## V₂Ti₃N₅ in R3̄m, No. 166, under uniaxial strain of +1% in the [0001] direction
GFN1-xTB (tight binding) results
energy relative to the unstrained cell: 0.947 meV/atom
uniaxial stress, positive in tension: 2.438 GPa

## Ni₂PAsS₂ in P2₁, No. 4, ε_biax = -1% in the (001) plane
PET-OMat-S (machine-learned potential) results
volume: 15 Å³ per atom

## chalcopyrite beryllium silicon nitride in I4̄2d, No. 122, under uniaxial strain of +1.6% in the [001] direction
GGA-PBEsol results
electron effective mass: 0.38 electron masses

## NbFe₃Li₃O₈ in R3̄m, No. 166, under uniaxial strain of -1.5% in the [0001] direction
GGA-PBE results
magnetic moment: 0.9 μB per atom

## SnTiHf₂O₈ in Immm, No. 71
GGA-PBEsol results
calculated band gap: 1.9 eV

## RuNbO4 in I-4m2
GGA-PBE results
density of states within about 0.2 eV of the Fermi level: 0.586 states/eV per atom
spin polarisation near the Fermi level: -50.33 %
largest spin moment on one atom: 0.429 μB
energy relative to the Cmmm structure: 67.48 meV/atom

## Ni2Pd in P-6m2
PW91 results
magnetic moment: 0.5 μB per atom

## Si2CN4 in Aea2, +2.4% biaxial strain in the (001) plane
GGA-PBEsol results
calculated smallest direct gap: 4.277 eV

## IrIn in Pm-3m, +1% biaxial strain in the (001) plane
GGA-PBE results
calculated band gap: 0.0 eV

## Hg₄CdSe₅ in Imm2, No. 44
Stillinger-Weber (force field) results
remark: without LO-TO splitting
highest zone-center phonon: 239 cm⁻¹

## Bi₂NbTa in C2, No. 5
PET-OMat-S+D3(BJ) (machine-learned potential) results
shear modulus (Hill average): 41.08 GPa
Young's modulus (Hill average): 111.2 GPa
Poisson's ratio (Hill average): 0.354
longitudinal speed of sound in a polycrystal: 3.771 km/s
transverse speed of sound in a polycrystal: 1.793 km/s
elastic Debye temperature: 212.8 K

## NiPtCoFe₃ in P4mm, No. 99, ε_biax = +0.5% in the (001) plane
GGA-PBEsol results
strain normal to the (001) plane: -0.673 %

## 2H-CuAlO2 in P63/mmc
GGA-PBEsol results
volume: 10 Å³ per atom
experiment: volume 9.99 Å³/atom (diffraction)

## WGeSi in I4mm, No. 107
GGA-PBE results
formation energy: -0.1 eV per atom

## MnCo2Ge in Fm-3m
AM05 results
magnetic moment: 1.3 μB per atom
experiment: saturation moment per atom 1.27 μB (low temperature compared to Tc, SQUID magnetometry)

## NbFePb₂O₆ in P4/mmm, No. 123, ε_biax = -2.4% in the (001) plane
GGA-PBE results
remark: not the ground state
lattice constant a: 3.892 Å
lattice constant c: 8.436 Å
density: 8.565 g/cm³
mean distance to the nearest neighbour: 2.109 Å
shortest distance from Pb to its first shell of neighbours: 2.684 Å
longest distance from Pb to its first shell of neighbours: 3.066 Å
experiment: unstrained PbNb0.5Fe0.5O3 (alloy, rhombohedral perovskite, R3m): density 8.47 g/cm³ (ceramic, 298 K, X-ray density, X-ray diffraction)

## WSiC₂ in P6₃mc, No. 186
GGA-PBE results
volume: 12 Å³ per atom

## B₂AlP₂As in P3m1, No. 156, under uniaxial strain of +2.4% in the [0001] direction
GGA-PBEsol results
remark: doubtful: the gap is so narrow that the bands may be crossed or inverted
calculated smallest direct gap: 1.427 eV

## Al₂LuLaO₆ in P3̄m1, No. 164
revTPSS results
volume: 12 Å³ per atom

## CaZn3O4 in Amm2
GGA-PBEsol results
calculated smallest direct gap: 1.190 eV

## 1T-PtSe2 in P-3m1, +1.6% biaxial strain in the (0001) plane
optB88-vdW results
remark: doubtful: it relaxed to a cell whose proportions differ from the given one's by over 8%; without LO-TO splitting
highest zone-center phonon: 211 cm⁻¹

## SnGe₃Se₄, free-standing 2D crystal, biaxial strain ε_∥ = -1.6%
SevenNet-l3i5 (machine-learned potential) results
energy relative to the unstrained cell: 3.064 meV/atom
mean in-plane stress, positive in tension: -0.740 N/m

## Al₂Co₉Ni in P3̄m1, No. 164, under 2.5 GPa pressure
GGA-PBEsol results
magnetic moment: 1.1 μB per atom

## GeSi₇C₈ in P3m1, No. 156, under uniaxial strain of -2.25% in the [0001] direction
PET-OMat-S (machine-learned potential) results
volume: 11 Å³ per atom

## ferroelectric lithium niobate in R3c, No. 161
GGA-PBEsol results
remark: doubtful: it includes the strain energy of another functional's geometry
energy relative to the R-3c structure: -32.74 meV/atom

## ditantalum silicide in I4/mcm, No. 140
GGA-PBE results
density: 13.28 g/cm³
mean distance to the nearest neighbour: 2.609 Å
lattice constant a: 6.195 Å
lattice constant c: 5.080 Å
mean distance from the Si site to its 10 nearest neighbours: 2.623 Å
experiment: density 13.54 g/cm³ (tetragonal, X-ray density), a = 6.157, c = 5.039 Å (Al2Cu type, tetragonal)

## LaBiAl2O6 in I-42m
r²SCAN results
electron effective mass: 0.31 electron masses

## Ga4Sb3N in P-43m
PET-OMat-S (machine-learned potential) results
lowest optical phonon at the zone centre (negative if imaginary): 67.63 cm⁻¹

## Heusler TiAlRu2 in Fm-3m
GGA-PBE results
volume: 14 Å³ per atom

## AuNiB in Pmn21
r²SCAN results
remark: doubtful: it includes the strain energy of another functional's geometry
formation energy: 0.2 eV per atom

## Ge3N4 in Fd-3m, on the lattice of Si3N4
GGA-PBE results
shear modulus (Hill average): 205.7 GPa
Young's modulus (Hill average): 540.2 GPa
elastic constant C11: 652.3 GPa
elastic constant C12: 395.4 GPa
elastic constant C44: 282.1 GPa
experiment: unstrained Ge3N4 (γ, spinel, Fd-3m): shear modulus 141 GPa (nanoindentation)

## HfTe2 in Fd-3m
GGA-PBE results
remark: doubtful: it includes the strain energy of another functional's geometry
formation energy: -0.8 eV per atom